Computed values

CaMg3H8 (space group Immm), at 3 GPa | PBEsol | conduction-band effective mass: 0.56 m₀
Ge-I | PBEsol | mean atomic volume: 22.9 Å³/atom; vs expt.: volume = 22.64 Å³/atom (298 K, diffraction)